| Compound | Space group | System | Theory | Mean atomic volume [Å3/atom] | measured |
|---|---|---|---|---|---|
| A15 V<sub>3</sub>Sb | Pm-3n, #223 | - | r2SCAN | 14.7 | volume = 14.71 Å³/atom (diffraction) |
| AuCu3-type YIn3 | Pm-3m | - | LDA | 22.9 | volume = 24.33 Å³/atom (diffraction) |
| ScCuSn | F-43m, #216 | - | PET-OMAD-S (machine-learned potential) | 19.4 | - |
| ScInGaN<sub>3</sub> | P3m1, #156 | biaxial ε<sub>∥</sub> = +2.25%, (0001) plane | PET-MAD-S 1.6+D3(BJ) (machine-learned potential) | 11.3 | - |
| Pd | - | +2.4% strain applied along the [001] axis | PBEsol | 14.6 | unstrained Pd (Fm-3m): volume = 14.75 Å³/atom (diffraction) |
| LiPN2 | I-42d | -1% uniaxial strain along [100] | MACE-MPA-0 (machine-learned potential) | 9.5 | unstrained LiPN2 (I-42d): volume = 9.31 Å³/atom (diffraction) |
| Mg<sub>2</sub>FeH<sub>6</sub> | Fm-3m, #225 | - | r2SCAN | 7.1 | volume = 7.38 Å³/atom (diffraction) |
| ZnTe | - | biaxial ε<sub>∥</sub> = +3%, (001) plane | Stillinger-Weber (force field) | 29.1 | unstrained ZnTe (F-43m): volume = 28.08 Å³/atom (diffraction) |
| half-Heusler LiCdP | - | - | WC | 18.5 | - |
| W<sub>2</sub>IrCu | Pmm2, #25 | - | SevenNet-l3i5 (machine-learned potential) | 14.7 | - |
| Al<sub>2</sub>NP | R-3m, #166 | - | PBE | 12.1 | - |
| SrMg<sub>2</sub>As<sub>2</sub> | P-3m1, #164 | - | PET-OMAD-S (machine-learned potential) | 24.6 | - |
| LiMg<sub>7</sub> | P-6m2, #187 | - | MEAM (force field) | 22.8 | - |
| Ga<sub>2</sub>AlAs<sub>3</sub> | I-4m2, #119 | +1.5% strain applied along the [100] axis | GFN1-xTB (tight binding) | 23.4 | - |
| brucite MgH<sub>2</sub>O<sub>2</sub> | - | under 3 GPa | r2SCAN+D3(BJ) | 7.4 | MgH2O2 (P-3m1) at ambient pressure: volume = 8.20 Å³/atom (diffraction) |
| InAl<sub>3</sub>Sb<sub>4</sub> | R3m, #160 | - | rSCAN | 30.9 | - |
| rock-salt HfN | Fm-3m | at 4.5 GPa | r2SCAN | 11.4 | HfN (Fm-3m) at ambient pressure: volume = 11.53 Å³/atom (diffraction) |
| SrZn<sub>2</sub>N<sub>2</sub> | P-3m1, #164 | - | PBEsol | 13.3 | - |
| LiGa | Fd-3m, #227 | - | PBE | 15.3 | volume = 14.67 Å³/atom (diffraction) |
| TaIr<sub>2</sub>Al | P4/mmm, #123 | - | PBEsol | 14.5 | - |
| CsCl-type IrGa | - | - | PBE | 14.3 | volume = 13.55 Å³/atom (diffraction) |
| CdTe | - | - | PBE | 36.2 | volume = 34.01 Å³/atom (diffraction) |
| rock-salt GaTe | Fm-3m | - | PET-OMat-S (machine-learned potential) | 26.0 | GaTe (C2/m): volume = 29.94 Å³/atom (diffraction) |
| Ti<sub>3</sub>W<sub>3</sub>Al<sub>2</sub> | R32, #155 | - | PET-OMat-S (machine-learned potential) | 15.9 | - |